DFT results

rutile-type VF2, (001)-plane biaxial strain: +0.5% | DFT (PBE) | a 4.853 Å | lattice constant c 3.273 Å | crystallographic density D_x 3.832 g/cm3 | average nearest-neighbour interatomic distance 2.100 Å | shortest center-to-vertex distance in the F coordination polyhedron 2.100 Å | distance from fluorine to the furthest atom in its first coordination sphere 2.110 Å; vs observed: unstrained VF2 (rutile, P42/mnm): a = 4.8, c = 3.24 Å (X-ray diffraction); unstrained VF2 (tetragonal, P42/mnm): density = 3960 kg/m³
PbCdSnTe4 in R3m | DFT (PBEsol) | volume per atom 30 Å³ per atom
Ag6Mn2O7 in P2/c | PBE+U | highest spin magnetic moment among all atomic sites 3.550 Bohr magnetons
MgO in Fm-3m, (001)-plane biaxial strain: +1.6% | DFT (PBEsol) | m_h* (harmonic average over directions) 0.832 m_0 | E_strain 4.409 meV atom⁻¹ | mean in-plane normal stress in the tension-positive convention 4.842 GPa
rhombohedral LiNbO3 in R3c, (0001)-plane biaxial strain: +1.5% | RPBE | m_h* (harmonic average over directions) 2.401 m_0 | E_strain 2.512 meV atom⁻¹ | mean in-plane normal stress in the tension-positive convention 2.590 GPa
ordered Ta0.5Nb0.5C in P-6, (0001)-plane biaxial strain: -2.4% | PET-MAD-S 1.6 (machine-learned potential) | volume per atom 12 Å³ per atom
Pt2PdRuGe2Si2 in Pm | DFT (PBEsol) | average of the 6 shortest interatomic distances from the Ru site 2.452 Å
BiSeBr in Pnma, +1.6% uniaxial deformation along [100] | HSE06@PBE | calculated bandgap 2.1 eV; vs observed: unstrained BiSeBr (Pnma): band gap = 1.5 eV (experimental value quoted from Springer Materials)
AgIn3 in I4/mmm, (001)-plane biaxial strain: +1% | DFT (PBEsol) | a 4.545 Å | lattice constant c 8.767 Å | crystallographic density D_x 8.295 g/cm3 | average nearest-neighbour interatomic distance 3.157 Å | shortest center-to-vertex distance in the Ag coordination polyhedron 3.157 Å | distance from silver to the furthest atom in its first coordination sphere 3.214 Å
ordered W0.5Mo0.5S2 in P-6m2, +1% uniaxial deformation along [0001] | r2SCAN+D3(BJ) | avg. transverse strain ε_T -0.030 %
Hf2Ti3CN4 in R3m, -2% biaxial strain in the (0001) plane | DFT (r2SCAN) | density of electronic states g(E) within roughly 0.2 eV on either side of the Fermi level 0.342 states/eV per atom
ordered Sn0.75Ge0.25O2 in Pmmm, (001)-plane biaxial strain: -1% | DFT-LDA | m_h* (harmonic average over directions) 1.547 m_0